Calculated properties

A sheet of InSb2Se in R3m (1 layer) was studied in rVV10, where its E_f equals -0.04 eV/atom.
Mg2SiO4(0 1 0) in Fddd, no. 70 (film thickness 4.7 Å) was studied in PBEsol, where its CBM depth below vacuum equals 3.59 eV.
Within PBEsol, Hf2MnIn(1 1 0) in P4/mmm, no. 123 (film thickness 4.4 Å) is found to have an electron work function of 4.19 eV.
Within PBEsol, bismuth at the magnesium position (Bi_Mg) in CsRbMg2Sb2 in P4mm, no. 99 (substituted fraction x = 1/16) is found to have a theoretical largest Eg near the Fermi energy of 1.046 eV and a theoretical ε(lowest unoccupied) − ε(highest occupied) of 0.000 eV.
Within MS2, a 2D sheet of In2GaV3C3Ge3 (remark: doubtful) is found to have an electron work function of 4.03 eV.
Within r2SCAN+D3(BJ)-ATM, a neutral Sb interstitial in La2Pd4BiSb3 in P-4m2 (30-atom cell, from the pure elements) is found to have an E_form of 1.98 eV.
KP in P2_12_12_1, no. 19 was studied in PBEsol, where its average volume per atom equals 27.3 A^3/atom. In the lab, it shows a volume of 27.59 Å³/atom (diffraction).
Within r2SCAN, neutral gallium on the aluminum site (Ga_Al) in Ga2AlAs3 in P2_1, no. 4 (supercell size: 72 atoms, reference: pure elements) is found to have an E_form of 0.34 eV.
Within r2SCAN, neutral thorium on the indium site (Th_In) in Th2Pd2In in P4/mbm, no. 127 (30-atom supercell) is found to have a DOS near EF (about ±0.4 eV) of 0.749 states/eV per atom.
Within r2SCAN, BaMgO2(0 1 0) in Pnma, no. 62 (film thickness 5.2 Å) is found to have a CBM depth below vacuum of 1.41 eV.
Within r2SCAN, a neutral vacancy on the platinum sublattice (V_Pt) (site 4 of 4) in Y2Pt9Ag in P4/mmm, no. 123 (supercell size: 24 atoms, reference: pure elements) (remark: doubtful) is found to have an E_form of 1.07 eV.
Hf2Ti4In2C(1 0 1) in I4/mmm, no. 139 (film thickness 19.6 Å) was studied in PBEsol (remark: doubtful: the cells may differ in a second way, such as a distortion that only some of them made, so their differences needn't come from the stated change), where its γ_surf equals 1.77 J/m^2.